Computed values

| Formula | Space group | Case | measured | Functional | Remark | Result |
|---|---|---|---|---|---|---|
| Sn2AuSb3 | Cm | atomic ordering with Cm symmetry | - | DFT-PBEsol | - | D(E) averaged from about 0.4 eV below to about 0.4 eV above E_F 0.278 states/eV per atom; energy difference ΔE with respect to the Cc ordered configuration 11.67 meV atom⁻¹ |
| Rh4Ir6NiRu | P-1 | - | - | hybrid DFT (HSE06) | - | D(E) averaged from about 0.4 eV below to about 0.4 eV above E_F 0.814 states/eV per atom |
| PdGa5 | I4/mcm | - | - | MVS | - | D(E) averaged from about 0.4 eV below to about 0.4 eV above E_F 0.231 states/eV per atom |
| ordered Zr0.25Ti1.75N | Amm2 | - | - | DFT (r2SCAN) | - | D(E) averaged from about 0.4 eV below to about 0.4 eV above E_F 0.472 states/eV per atom |
| PbNb6S16 | Amm2 | at 4 GPa | - | GFN1-xTB (tight binding) | doubtful: it relaxed to a cell whose proportions differ from the given one's by over 8% | D(E) averaged from about 0.4 eV below to about 0.4 eV above E_F 0.754 states/eV per atom |
| ZrMn6Ge6 | P6/mmm | spins 120° order | ZrMn6Ge6 (P6/mmm): ordered moment = 2.15 μB (for Mn, 2 K, neutron powder diffraction) | WC | - | D(E) averaged from about 0.4 eV below to about 0.4 eV above E_F 0.951 states/eV per atom; largest single-site spin moment (m_max) 2.025 μB; energy relative to the ferromagnetically initialized state 188.5 meV per Mn atom |
| yttrium disilicide (YSi2) | C2/c | same cell size and shape as NpSi2 | - | hybrid DFT (HSE06) | - | D(E) averaged from about 0.4 eV below to about 0.4 eV above E_F 0.369 states/eV per atom |
| AlAg6Mg5 | Immm | - | - | HISS | - | D(E) averaged from about 0.4 eV below to about 0.4 eV above E_F 0.228 states/eV per atom |
| FeS2I | C2/m | ε_biax = +3% in the (001) plane | - | GAM | - | D(E) averaged from about 0.4 eV below to about 0.4 eV above E_F 0.997 states/eV per atom; largest single-site spin moment (m_max) 2.070 μB |
| Ta4Hf3N7 | C2/m | - | - | DFT (LDA) | - | D(E) averaged from about 0.4 eV below to about 0.4 eV above E_F 0.267 states/eV per atom |
| Mo10B4AsP | I422 | - | - | DFT-PBEsol | - | D(E) averaged from about 0.4 eV below to about 0.4 eV above E_F 0.662 states/eV per atom |
| HgEu | Pm-3m | - | - | HSE12s | - | D(E) averaged from about 0.4 eV below to about 0.4 eV above E_F 0.626 states/eV per atom; spin polarization near the Fermi level -2.83 %; largest single-site spin moment (m_max) 7.073 μB |
| Ru7NiV2Si6 | Fmm2 | ε_biax = -1.5% in the (001) plane | - | DFT (r2SCAN) | - | D(E) averaged from about 0.4 eV below to about 0.4 eV above E_F 0.492 states/eV per atom; strain-induced change in total energy 8.588 meV atom⁻¹; average in-plane normal stress (+ tensile, − compressive) -7.090 GPa |
| SnNbMo2S8 | Amm2 | uniaxial strain ∥ [001]: -0.8% | - | DFT (LDA) | - | D(E) averaged from about 0.4 eV below to about 0.4 eV above E_F 0.464 states/eV per atom |
| Pt4TaSe10 | C2/m | - | - | DFT (LDA) | - | D(E) averaged from about 0.4 eV below to about 0.4 eV above E_F 0.357 states/eV per atom |
| Zr4NiGa | P4/mcc | at 6 GPa | - | WC+SOC | - | D(E) averaged from about 0.4 eV below to about 0.4 eV above E_F 1.203 states/eV per atom |
| NiCoTa4 | Cmme | - | - | DFT (LDA) | - | D(E) averaged from about 0.4 eV below to about 0.4 eV above E_F 0.934 states/eV per atom |
| C8H8O2Te2 | P-1 | ε_biax = +0.5% in the (001) plane | - | rVV10 | - | D(E) averaged from about 0.4 eV below to about 0.4 eV above E_F 0.098 states/eV per atom; strain-induced change in total energy 0.043 meV atom⁻¹; average in-plane normal stress (+ tensile, − compressive) 0.128 GPa |
| BiPd5 | Cmme | [100] axis strained by +2.25%, remaining dimensions unchanged | - | r²SCAN+SOC | - | D(E) averaged from about 0.4 eV below to about 0.4 eV above E_F 0.730 states/eV per atom |
| Au2Ca5 | C2/c | [010] axis strained by -3.6%, remaining dimensions unchanged | - | DFT (r2SCAN) | - | D(E) averaged from about 0.4 eV below to about 0.4 eV above E_F 0.792 states/eV per atom; strain-induced change in total energy 6.598 meV atom⁻¹; applied uniaxial stress (σ > 0 for tension) -1.737 GPa |
| Ag3Pd3CaSr2Ba3 | C2 | ε_biax = -1% in the (100) plane | - | rev-vdW-DF2 | - | D(E) averaged from about 0.4 eV below to about 0.4 eV above E_F 0.507 states/eV per atom |
| AlHf4C3 | P6_3/mmc | ε_biax = -0.5% in the (11-20) plane | - | DFT (r2SCAN) | - | D(E) averaged from about 0.4 eV below to about 0.4 eV above E_F 0.206 states/eV per atom; strain-induced change in total energy 0.946 meV atom⁻¹; average in-plane normal stress (+ tensile, − compressive) -2.088 GPa |
| ordered Hf0.75Zr0.25PdGe | Cm | uniaxial strain ∥ [100]: +1% | - | optPBE-vdW | - | D(E) averaged from about 0.4 eV below to about 0.4 eV above E_F 0.266 states/eV per atom |
| ZrMoSeTe3 | P3m1 | - | - | DFT (r2SCAN) | - | D(E) averaged from about 0.4 eV below to about 0.4 eV above E_F 0.269 states/eV per atom |
| CuAl3W10Ti2 | Fmm2 | ε_biax = +4.5% in the (001) plane | - | DFT (r2SCAN) | - | D(E) averaged from about 0.4 eV below to about 0.4 eV above E_F 0.737 states/eV per atom; strain-induced change in total energy 87.33 meV atom⁻¹; average in-plane normal stress (+ tensile, − compressive) 18.82 GPa |
| Ba3Mn2S6 | I4/mmm | no spin | - | DFT (r2SCAN) | - | D(E) averaged from about 0.4 eV below to about 0.4 eV above E_F 1.104 states/eV per atom |
| Fe3PdPtNi7 | Pmmm | - | - | r²SCAN+rVV10 | - | D(E) averaged from about 0.4 eV below to about 0.4 eV above E_F 0.651 states/eV per atom; spin polarization near the Fermi level -53.67 %; largest single-site spin moment (m_max) 3.321 μB |
| NiCo5Ir | Cmmm | - | - | DFT-PBEsol | - | D(E) averaged from about 0.4 eV below to about 0.4 eV above E_F 1.259 states/eV per atom; spin polarization near the Fermi level -35.18 %; largest single-site spin moment (m_max) 1.687 μB; energy difference ΔE with respect to the I4mm ordered configuration -24.64 meV atom⁻¹ |
| In2Nb3Hf | P1 | - | - | optB88-vdW | - | D(E) averaged from about 0.4 eV below to about 0.4 eV above E_F 0.794 states/eV per atom |
| Sn3NbS2Se6 | P2/m | uniaxial strain ∥ [001]: -0.5% | - | DFT (LDA) | - | D(E) averaged from about 0.4 eV below to about 0.4 eV above E_F 0.285 states/eV per atom |
| RuV10 | C2/m | +2% biaxial (001) strain at constant perpendicular cell length | - | DFT-PBEsol | - | D(E) averaged from about 0.4 eV below to about 0.4 eV above E_F 1.320 states/eV per atom; strain-induced change in total energy 14.12 meV atom⁻¹; average in-plane normal stress (+ tensile, − compressive) 8.261 GPa |
| Pd8Pt2Mn | C2/m | AFM, alternating (001) planes | - | DFT-PBEsol | - | D(E) averaged from about 0.4 eV below to about 0.4 eV above E_F 1.348 states/eV per atom; largest single-site spin moment (m_max) 3.882 μB; total energy relative to the ferromagnetically initialized calculation -8.79 meV per Mn atom |